DFT results

Formula, Symmetry, Case, expt., Method, Remark, Result
tetragonal La2CH2, "I-4m2, No. 119", -, -, PBEsol, -, volume 25.0 Å³/atom
Na2TaNbO6, R3, -, -, GW (G₀W₀@PBE), -, theoretical lowest direct band-gap energy E_dir 4.074 eV
rhombohedral Hf1 Mo1 Na2 O6, "R3, No. 146", "uniaxial [1-100] strain of +1.5%, laterally clamped", -, PBEsol, -, mean distance to the closest neighbouring atom 2.028 Å; shortest Na–X distance (X in the first shell) 2.424 Å; maximum first-shell bond length around sodium 2.459 Å
Sr2Fe2O5, Ima2, spins ferromagnetic, Sr2Fe2O5 (Ima2): volume 13.57 Å³/atom (diffraction), PBEsol, -, volume 12.9 Å³/atom
MoSe2, -, "sheet, +0.75% biaxial strain in its plane", -, GFN1-xTB (tight binding), -, strain energy Es 1.072 meV/atom; mean normal membrane stress (tension positive) 0.691 N/m
rhombohedral ordered Hf0.5Ti0.5Se2, "R-3m, No. 166", P = 6 GPa, -, r²SCAN, -, volume 19.5 Å³/atom
monoclinic Ge1 Hf1 Si3 Ti1, "Cm, No. 8", -, -, WC, -, D(E) averaged from about 0.4 eV below to about 0.4 eV above EF 0.316 states/eV per atom
orthorhombic Ga1 In5 N6, "Pmm2, No. 25", -, -, PBE, -, lattice constant a 3.503 Å; lattice constant b 10.56 Å; c-axis lattice parameter 4.964 Å; density 6.582 g/cm³; mean distance to the closest neighbouring atom 2.112 Å; shortest N–X distance (X in the first shell) 1.981 Å
rhombohedral Cu1 Zn1, "R-3m, No. 166", -, "Cu1 Zn1 (Pm-3m): formation enthalpy -23.9 kJ/mol, or -0.124 eV/atom", PBE+D3(BJ), doubtful: it includes the strain energy of another functional's geometry, enthalpy of formation -0.06 eV per atom
rhombohedral ordered Sn0.125Si0.875C, "R3m, No. 160", +2.4% shear deformation between [0001] and [1-100], -, PBEsol, doubtful, CBM effective mass 0.50 m0
Dy2MnP2, Cmcm, -, -, PBE, -, enthalpy of formation -1.11 eV per atom
nantokite (CuCl), -, zinc-blende starting geometry, "Debye temperature 180 K (from elastic constants, from measured elastic constants with the piezoelectric term)", PBEsol, -, θD from the mean sound velocity 201.8 K
trigonal Ge1 Sn2 Te3, "P-3m1, No. 164", under biaxial strain of -2% in the (11-20) plane, -, r²SCAN, doubtful, strain energy Es 7.614 meV/atom
orthorhombic Ga2 Pt2 Sr1 Ti1, "Imm2, No. 44", P = 0.5 GPa, -, WC, -, D(E) averaged from about 0.2 eV below to about 0.2 eV above EF 0.694 states/eV per atom
Co4NiAl5, P4/m, -, -, PBE, -, volume 11.8 Å³/atom
cubic Ni1 W2, "Fm-3m, No. 225", -, -, PBE, -, D(E) averaged from about 0.2 eV below to about 0.2 eV above EF 1.241 states/eV per atom
rhombohedral Cu5 F8 Fe1, "R-3m, No. 166", -, -, PBE+U, -, volume 14.1 Å³/atom
trigonal Al2 Ga1 In1 Se6, "P-3m1, No. 164", -, -, optB88-vdW, -, D(E) averaged from about 0.2 eV below to about 0.2 eV above EF 0.430 states/eV per atom
Mg3ZnS4, Pm-3m, -, -, HSE06@PBE, -, theoretical band-gap energy 1.09 eV
rhombohedral Lu1 O2 Tl1, "R-3m, No. 166", -, -, PBE, -, frequency of the lowest Γ-point optical mode (negative values denote imaginary frequencies) 21.67 cm-1
rhombohedral C2 Hf1 Y1, "R-3m, No. 166", -, -, PBEsol, -, enthalpy of formation -0.51 eV per atom
MoSnS3Se, P3m1, on the lattice of VSnS3Se, -, PBE, -, theoretical band-gap energy 0.00 eV
tetragonal Mg2 O3 Zn1, "I4/mmm, No. 139", uniaxial strain ε = +1.6% along [100], -, PBEsol, -, frequency of the lowest Γ-point optical mode (negative values denote imaginary frequencies) 153.7 cm-1
cubic perovskite SrTiO3, -, -, -, mBJ, doubtful, directional harmonic mean hole mass ⟨1/mh*⟩⁻¹ 1.264 m0